## DyTl in Pm-3m
DFT (LDA) results
net magnetic moment μ: 2.28 μB per atom

## chromium phosphide (CrP) in I4₁md, (100) surface plane, 10.5 Å slab
DFT-PBEsol results
remark: doubtful
net magnetic moment μ: 0.09 μB per atom

## Fe₄Al₃, (001) thin film, slab thickness ca. 10 Å, Miller indices {100} in the underlying cubic lattice, In substitution at the outermost Al positions
HISS results
net magnetic moment μ: 1.61 μB per atom

## Fe5Zn in Cmmm, (010) surface, 17.8 Å film
DFT (r2SCAN) results
net magnetic moment μ: 2.16 μB per atom

## Fe6Co2N, (101) film, about 8 Å thick (on the ordered crystal's own axes)
DFT-PBEsol results
net magnetic moment μ: 1.98 μB per atom

## Na₃HoCl₆ in P2₁/c
hybrid DFT (HSE06) results
net magnetic moment μ: 0.40 μB per atom

## VZnGa₂, (100) thin film, thickness ≈ 9 Å, Mo substituted for the outermost V
DFT-PBEsol results
net magnetic moment μ: 0.01 μB per atom

## Co3Si in I4/mmm, (100) surface, 7.1 Å film
DFT (r2SCAN) results
net magnetic moment μ: 1.14 μB per atom

## K₂MnH₆ in Fm-3m
LDA (VWN) results
net magnetic moment μ: 0.33 μB per atom

## VPd5 in Cmmm, (010) surface, 11.4 Å film
hybrid DFT (HSE06) results
net magnetic moment μ: 0.27 μB per atom

## MnSnSe₄ in P2/m, 2D form, 3-layer
TASK results
net magnetic moment μ: 0.50 μB per atom

## Fe₃NiN in Pm-3m
DFT-PBEsol results
net magnetic moment μ: 1.50 μB per atom
experiment: saturation moment per atom 1.44 μB

## (110) IrCoAl₂ surface in P4/mmm, 8.3 Å slab
DFT (r2SCAN) results
net magnetic moment μ: 0.15 μB per atom

## Co₂Ag₂Cu, (001) thin film, ~11 Å thick, indexed on the ordered crystal's axes, outermost Ag replaced by Ni
hybrid DFT (HSE06) results
net magnetic moment μ: 1.00 μB per atom

## CrClBr2 in C2/m, sheet, 1 layer
HLE17 results
net magnetic moment μ: 0.75 μB per atom

## GdNiAl in P-62m
PBEsol+SOC results
net magnetic moment μ: 2.36 μB per atom

## CeCd₃ in I4/mmm
DFT (r2SCAN) results
net magnetic moment μ: 0.27 μB per atom

## (110) HfV₂O₆ surface in C2/m, 12.9 Å slab
AM05 results
net magnetic moment μ: 0.22 μB per atom

## Fe₄Co₃, (001) thin film, ≈10-Å-thick layer, film plane {100} in the underlying cubic frame
MS-B86bl results
net magnetic moment μ: 2.51 μB per atom

## (11-20) Ru₅Ni₃ surface in P3m1, 4.0 Å slab
DFT-PBEsol results
net magnetic moment μ: 0.16 μB per atom

## Fe₂CoPd₃ in P4/mmm
DFT-PBEsol results
net magnetic moment μ: 1.46 μB per atom

## (110) Co₂Pd₃Ni₄ surface in C2/m, 10.2 Å slab
DFT (r2SCAN) results
net magnetic moment μ: 0.91 μB per atom

## cubic SRO in Pm-3m
DFT (r2SCAN) results
net magnetic moment μ: 0.41 μB per atom
experiment: SrRuO3 (orthorhombic distorted perovskite (GdFeO3 type), Pnma): saturation moment per atom 0.28 μB (high-field magnetization)

## (100) YTi₂Ga₂ surface in I4/mmm, 4.0 Å slab
hybrid DFT (HSE06) results
net magnetic moment μ: 0.66 μB per atom